LaSc2Al3 (P4/mmm)
functional: r²SCAN
bulk modulus: 68 GPa

CdSO4 (Cmcm)
functional: r²SCAN
bulk modulus: 63 GPa

Ca-Ag-Al compound Ca$_5$AgAl$_2$ (I4/mcm, tetragonal)
functional: r²SCAN
bulk modulus: 29 GPa

Rh-Zr-Al compound Rh$_2$ZrAl (I4/mmm, tetragonal)
functional: r²SCAN
bulk modulus: 196 GPa

α-BiBr (C2/m, monoclinic)
functional: r2SCAN+rVV10
bulk modulus: 19 GPa

Ni4B3 (C2/c)
functional: r²SCAN
bulk modulus: 234 GPa

scandium sulfide Sc$_6$S$_5$ (C2/m, monoclinic)
functional: r²SCAN
bulk modulus: 96 GPa

CrAsO4 (I41md)
functional: r2SCAN+U
bulk modulus: 223 GPa

tantalum selenide Ta$_2$Se (P4/nmm, tetragonal)
functional: r2SCAN+rVV10
bulk modulus: 87 GPa

Sc4Ir2Pd (R-3m)
functional: r²SCAN
bulk modulus: 128 GPa

Cu-Ga compound CuGa (P6/mmm, hexagonal)
functional: r²SCAN
bulk modulus: 108 GPa

hafnium niobium germanide Hf$_2$Nb$_3$Ge$_4$ (Pnma, orthorhombic)
functional: r²SCAN
bulk modulus: 169 GPa

Nb-W-Mo compound Nb$_2$W$_5$Mo$_5$ (C2/m, monoclinic)
functional: r²SCAN
bulk modulus: 276 GPa

NiAs-type MoN (P6$_3$/mmc, hexagonal)
functional: r²SCAN
bulk modulus: 373 GPa
experiment: MoN (P63mc): bulk modulus = 360 GPa (polycrystal, ultrasonic velocities)

Sr-Sc-Pt-Ga compound SrScPt$_2$Ga$_2$ (P$\bar{3}$m1, trigonal)
functional: r²SCAN
bulk modulus: 87 GPa

magnesium molybdenum nitride Mg$_3$MoN$_3$ (Cmcm, orthorhombic)
functional: r²SCAN
bulk modulus: 76 GPa